DFT results

Ba2Pd6Sb (space group C2/m), (001) surface
functional: DFT-r2SCAN
work function φ: 2.79 eV

LaRu2B2(1 1 1) surface (space group Fddd, orthorhombic)
functional: PET-MAD, on a structure that it relaxed and DFT didn't
C adsorption energy from a machine-learned potential (structure relaxed with the same potential): 1.93 eV

MgInBr3 (space group Pnma, orthorhombic)
functional: DFT-HSE06
calculated Eg: 2.45 eV

YTi6Rh3 (space group Cmcm, orthorhombic), compare: mixture
functional: RPBE
volume calculated with the RPBE functional: 17.78 Å^3/atom
RPBE formation energy: -0.538 eV atom⁻¹

Be4B6O12Te (space group I-43m, cubic)
functional: DFT-r2SCAN
average volume per atom: 8.4 Å^3/atom

Ca4Bi2Te (space group Pbam, orthorhombic)
functional: r2SCAN+rVV10
calculated Eg: 0.74 eV

Pd(111) at +2% strain, 200 °C
functional: VASP (RPBE)
normalized first moment of the d-projected DOS: -1.46 eV
lowest swap energy with the first subsurface layer: 0.00 eV
frequency of the M–CO stretching mode for atop-bound CO: 446 cm⁻¹
adsorbate desorption temperature: 515 K

NaSmTe2 (space group R-3m)
functional: r2SCAN+rVV10
density ρ: 5.50 g/cm³
energy relative to competing phases: -94 meV atom⁻¹

SrCd2I6 (space group P-31m, trigonal)
functional: a fit to the RPA's screening (on r2SCAN's bands)
screening wavenumber: 1.17 Å⁻¹

Rb2MgCl4 (space group I4/mmm, tetragonal)
functional: r2SCAN+rVV10
calculated direct band gap: 5.88 eV

4H-SiC crystal grown at 1200 °C (anion share 0.8) with Al incorporated at 10^17.7 cm⁻³
functional: our DFT code (r2SCAN)
remark: an upper limit
common logarithm of the compensating charge per cubic centimetre: 12

MoS2: monolayer MoS2 with 2 Ni and 1 Re added, and 1 Mo and 1 S removed, structure 6a08ad
functional: DFT-r2SCAN
energy relative to the starting structure: 0.23 eV

Mn2NiGe2 (space group P-6m2, hexagonal)
functional: DFT-r2SCAN
energy relative to competing phases: 18 meV atom⁻¹
DOS at the Fermi level: 0.15 per eV per atom

GaN: GaN with 4 H added, structure b1bb3e
functional: our DFT code (PBEsol)
energy relative to the starting structure: -4.24 eV

Zn2TiO4 (space group Imma)
functional: DFT-r2SCAN
density ρ: 5.34 g/cm³
energy relative to competing phases: 31 meV atom⁻¹
atomisation energy per atom: 5.05 eV atom⁻¹
experiment: Zn2TiO4 (spinel, Fd-3m): density = 5.12 g/cm³

double perovskite Ba2MgTeO6
functional: r2SCAN+rVV10
magnetization M: 0.00 μB per atom

Zr–VO–Al complex (threefold O site) in polar-phase HfO2 for Δμ(O) = −2 eV
functional: our DFT code (r2SCAN, Freysoldt)
remark: Fermi level 2 eV below the conduction edge
defect formation energy: 3.77 eV

Rh3Se8 (space group R-3)
functional: DFT-r2SCAN
average volume per atom: 19.8 Å^3/atom
experiment: volume = 19.54 Å³/atom (diffraction)

NaAs2F7 (space group C2, monoclinic)
functional: DFT-r2SCAN
average volume per atom: 15.5 Å^3/atom

Sr2GaSbO6 (space group Fm-3m)
functional: DFT-r2SCAN
average volume per atom: 12.3 Å^3/atom

SnO (dopant: Na, doping density: 10^16/cm³, growth: 500 °C at anion share 0)
functional: our DFT code (r2SCAN)
log10 p (cm^-3): 19.35
acceptor binding energy: 0.0606 eV
solute supersaturation Δμ: -0.662 eV

Hf8Cu16Si16H (space group Pmm2, orthorhombic), NSP calculation
functional: DFT-r2SCAN
formation energy per atom: -0.35 eV atom⁻¹

ZrAl4 (space group Imma, orthorhombic)
functional: DFT-r2SCAN
magnetization M: 0.00 μB per atom

HgS2O7 (space group C2/c)
functional: HSE06+D3
average volume per atom: 14.6 Å^3/atom

YSbSe(1 1 0) surface (space group I4/mmm, tetragonal)
functional: r2SCAN+rVV10
surface energy per unit area: 0.57 J m⁻²

CsK2BN2 (space group I4/mmm, tetragonal)
functional: DFT-r2SCAN
formation energy per atom: -0.56 eV atom⁻¹

Pd4InGaAl2 (space group P21)
functional: DFT-r2SCAN
magnetization M: 0.00 μB per atom

LiIrSn4(0 0 1) surface (space group I4/mcm, tetragonal)
functional: DFT-PBE
surface energy per unit area: 0.47 J m⁻²

BaAg2Ge2(1 0 1) surface (space group I4/mmm, tetragonal)
functional: DFT-r2SCAN
work function φ: 2.35 eV

ScO(OH) (scandium oxyhydroxide) (space group Cmc2_1, orthorhombic)
functional: r2SCAN+rVV10
self-trapping energy of the hole polaron: 0.43 eV
depth of the in-gap state of the self-trapped hole: 2.11 eV

CaUCoSi6 (space group P4mm, tetragonal)
functional: DFT-r2SCAN
average volume per atom: 16.6 Å^3/atom

CuGa5Te8 (space group P-42m, tetragonal)
functional: r2SCAN+rVV10
average volume per atom: 29.7 Å^3/atom